Compound; Space group; Method; Remark; Result; expt.
Mn2PS6; P-31m, #162; HSE06; -; "electronic dielectric constant 16.8; index of refraction (n) 4.10; birefringence 1.988; sub-gap reflectivity R 0.369; electronic polarizability volume 32.5 Å³ per formula unit"; -
CoLa3NiO8Sr; Pm, #6; HSE06; -; "electronic dielectric constant 5.10; index of refraction (n) 2.26; birefringence 0.143; sub-gap reflectivity R 0.149; electronic polarizability volume 25.7 Å³ per formula unit"; -
hexagonal Al2ClH6LiO6; -; r²SCAN and r²SCAN+rVV10; -; "electronic dielectric constant 2.37; ionic dielectric constant 4.37; index of refraction (n) 1.54; birefringence 0.045; sub-gap reflectivity R 0.045; electronic polarizability volume 11.8 Å³ per formula unit"; -
AlLa3MgO8Sr; Amm2, #38; HSE06; -; "electronic dielectric constant 4.02; index of refraction (n) 2.01; birefringence 0.060; sub-gap reflectivity R 0.112; electronic polarizability volume 22.1 Å³ per formula unit"; -
BaVSbO6; P-31c; HSE06; -; "electronic dielectric constant 4.01; index of refraction (n) 2.00; birefringence 0.304; sub-gap reflectivity R 0.111; electronic polarizability volume 16.0 Å³ per formula unit"; -
rhombohedral Cl3Cr; -; r²SCAN+U+rVV10 and HSE06; -; "electronic dielectric constant 3.72; ionic dielectric constant 1.28; index of refraction (n) 1.93; birefringence 0.232; sub-gap reflectivity R 0.101; electronic polarizability volume 10.1 Å³ per formula unit"; Cl3Cr (phase not stated): refractive index 2 (at 589 nm)
CaCoF6Zn; P-31c, #163; r²SCAN+U and HSE06; -; "electronic dielectric constant 2.17; ionic dielectric constant 4.40; index of refraction (n) 1.47; birefringence 0.036; sub-gap reflectivity R 0.036; electronic polarizability volume 7.83 Å³ per formula unit"; -
O4SnW; P213, #198; HSE06; -; "electronic dielectric constant 3.87; index of refraction (n) 1.97; birefringence 0.000; sub-gap reflectivity R 0.106; electronic polarizability volume 11.6 Å³ per formula unit"; -
CaN; C2/m; HSE06; -; "electronic dielectric constant 6.02; index of refraction (n) 2.45; birefringence 0.370; sub-gap reflectivity R 0.177; electronic polarizability volume 5.24 Å³ per formula unit"; -
F2Mn3O4Si; Pnma, #62; r²SCAN+U and HSE06; -; "electronic dielectric constant 2.90; ionic dielectric constant 5.89; index of refraction (n) 1.70; birefringence 0.020; sub-gap reflectivity R 0.067; electronic polarizability volume 11.2 Å³ per formula unit"; -
NaSmTiO4; P4/nmm; r2SCAN; -; "electronic dielectric constant 4.15; ionic dielectric constant 20.8; index of refraction (n) 2.04; birefringence 0.092; sub-gap reflectivity R 0.117; electronic polarizability volume 10.8 Å³ per formula unit"; -
BaF6Mg; C2/m, #12; r²SCAN and HSE06; -; "electronic dielectric constant 2.68; ionic dielectric constant 5.17; index of refraction (n) 1.64; birefringence 0.580; sub-gap reflectivity R 0.058; electronic polarizability volume 10.0 Å³ per formula unit"; -
C2O12P2Sn4; P21/c, #14; r2SCAN; -; "electronic dielectric constant 3.55; ionic dielectric constant 9.86; index of refraction (n) 1.88; birefringence 0.149; sub-gap reflectivity R 0.094; electronic polarizability volume 34.0 Å³ per formula unit"; -
Cd4MgS5; I-4, #82; r²SCAN and r²SCAN+rVV10; -; "electronic dielectric constant 5.04; ionic dielectric constant 3.20; index of refraction (n) 2.24; birefringence 0.000; sub-gap reflectivity R 0.147; electronic polarizability volume 33.5 Å³ per formula unit"; -
ZnS2O6F2; P-3; HSE06; -; "electronic dielectric constant 2.28; index of refraction (n) 1.51; birefringence 0.063; sub-gap reflectivity R 0.041; electronic polarizability volume 10.1 Å³ per formula unit"; -
CaCrF4; I4/mcm, #140; HSE06; -; "electronic dielectric constant 2.29; index of refraction (n) 1.51; birefringence 0.004; sub-gap reflectivity R 0.042; electronic polarizability volume 5.57 Å³ per formula unit"; -
BeS2Zn; Pmn21, #31; HSE06; -; "electronic dielectric constant 5.07; index of refraction (n) 2.25; birefringence 0.028; sub-gap reflectivity R 0.148; electronic polarizability volume 9.26 Å³ per formula unit"; -
AlAs6Nb3O24; R3, #146; HSE06; -; "electronic dielectric constant 3.19; index of refraction (n) 1.79; birefringence 0.024; sub-gap reflectivity R 0.080; electronic polarizability volume 51.3 Å³ per formula unit"; -
Cs3Fe2Cl9; P-3m1; r²SCAN+U+rVV10 and HSE06; has imaginary modes; "electronic dielectric constant 3.38; index of refraction (n) 1.84; birefringence 0.050; sub-gap reflectivity R 0.087; electronic polarizability volume 40.7 Å³ per formula unit; highest polar LO phonon frequency 331 cm-1"; -
GeTe2; I-42d, #122; r²SCAN and r²SCAN+rVV10; -; "electronic dielectric constant 10.9; ionic dielectric constant 4.04; index of refraction (n) 3.30; birefringence 0.133; sub-gap reflectivity R 0.286; electronic polarizability volume 18.6 Å³ per formula unit"; -
Zn3TeSe2; Cc; HSE06; -; "electronic dielectric constant 6.53; index of refraction (n) 2.55; birefringence 0.004; sub-gap reflectivity R 0.191; electronic polarizability volume 22.5 Å³ per formula unit"; -
Ba2CrNbS6; C2/m, #12; HSE06; -; "electronic dielectric constant 8.93; index of refraction (n) 2.99; birefringence 0.255; sub-gap reflectivity R 0.248; electronic polarizability volume 40.0 Å³ per formula unit"; -
F7KSnZr; Pmna, #53; r2SCAN; -; "electronic dielectric constant 2.62; ionic dielectric constant 9.51; index of refraction (n) 1.62; birefringence 0.023; sub-gap reflectivity R 0.056; electronic polarizability volume 12.9 Å³ per formula unit"; -
Ag3F14Hf2; P-1, #2; HSE06; -; "electronic dielectric constant 2.71; index of refraction (n) 1.65; birefringence 0.183; sub-gap reflectivity R 0.060; electronic polarizability volume 24.4 Å³ per formula unit"; -
BaF3O2; P-1, #2; HSE06; -; "electronic dielectric constant 2.64; index of refraction (n) 1.62; birefringence 0.461; sub-gap reflectivity R 0.057; electronic polarizability volume 8.42 Å³ per formula unit"; -
AsNaZn; P4/nmm, #129; HSE06; -; "electronic dielectric constant 8.93; index of refraction (n) 2.99; birefringence 0.493; sub-gap reflectivity R 0.249; electronic polarizability volume 10.5 Å³ per formula unit"; -
CaC2S2O6F6; R-3; r²SCAN and r²SCAN+rVV10; -; "electronic dielectric constant 2.04; ionic dielectric constant 1.46; index of refraction (n) 1.43; birefringence 0.005; sub-gap reflectivity R 0.031; electronic polarizability volume 15.2 Å³ per formula unit"; -
MoNNa5O4; Cmcm, #63; r2SCAN; has imaginary modes; "electronic dielectric constant 3.09; index of refraction (n) 1.76; birefringence 0.014; sub-gap reflectivity R 0.076; electronic polarizability volume 14.7 Å³ per formula unit; highest polar LO phonon frequency 987 cm-1"; -
H3N; P213, #198; HSE06; -; "electronic dielectric constant 2.23; index of refraction (n) 1.49; birefringence 0.000; sub-gap reflectivity R 0.039; electronic polarizability volume 2.03 Å³ per formula unit"; H3N (P213): refractive index 1.438 (film, at 670 nm, 95 K, two-angle laser interferometry)
Ba3Mo2O18P4; P-1, #2; r²SCAN+U and HSE06; -; "electronic dielectric constant 3.03; ionic dielectric constant 7.84; index of refraction (n) 1.74; birefringence 0.045; sub-gap reflectivity R 0.073; electronic polarizability volume 37.8 Å³ per formula unit"; -
MgZn2As2; P-3m1; HSE06; -; "electronic dielectric constant 12.1; index of refraction (n) 3.48; birefringence 0.001; sub-gap reflectivity R 0.306; electronic polarizability volume 17.9 Å³ per formula unit"; -
AgMo3O14P2; P21/m, #11; HSE06; -; "electronic dielectric constant 3.93; index of refraction (n) 1.98; birefringence 0.274; sub-gap reflectivity R 0.109; electronic polarizability volume 30.3 Å³ per formula unit"; -